Computed values

[r²SCAN] Sc3Zn2Ga [P4/mmm]: volume per atom = 18.5 Å³ per atom
[GGA-PBEsol] In4NAs3 [P3m1], at 6 GPa: volume per atom = 22.8 Å³ per atom
[r2SCAN+D3(BJ)-ATM] Ca-Pd-Sn compound Ca2Pd2Sn [Immm]: volume per atom = 22.5 Å³ per atom
[r2SCAN+SOC] BiSbGeO5 [Cm], uniaxial strain ∥ [001]: +1.6%: volume per atom = 14.8 Å³ per atom
[optB88-vdW] Rh2PtAl3 [P4/mmm]: volume per atom = 14.2 Å³ per atom
[r²SCAN] Mg-Sc-Cu-Ag compound MgScCu3Ag [R3m]: volume per atom = 15.5 Å³ per atom
[DFT-LDA] K3TeF [Pm-3m]: volume per atom = 26.5 Å³ per atom
[DFT-LDA] sodium indium bromide NaInBr4 [I-4]: volume per atom = 33.2 Å³ per atom [expt.: NaInBr4 (P212121): volume = 32.80 Å³/atom (diffraction)]
[r²SCAN] GaInAlBAs4 [Pm]: volume per atom = 21.6 Å³ per atom
[optB88-vdW] Sr-Ag compound SrAg5 [P6/mmm], +3% isotropic strain within the (11-20) plane: volume per atom = 22.6 Å³ per atom [expt.: unstrained SrAg5 (P6/mmm): volume = 21.47 Å³/atom (diffraction)]
[PET-OMAD-S (machine-learned potential)] Cu-Rh compound CuRh3 [I4/mmm]: volume per atom = 13.0 Å³ per atom
[SevenNet-l3i5 (machine-learned potential)] CaNaAsO4 [I-4]: volume per atom = 18.0 Å³ per atom [expt.: CaNaAsO4 (Pnma): volume = 14.32 Å³/atom (173 K, diffraction)]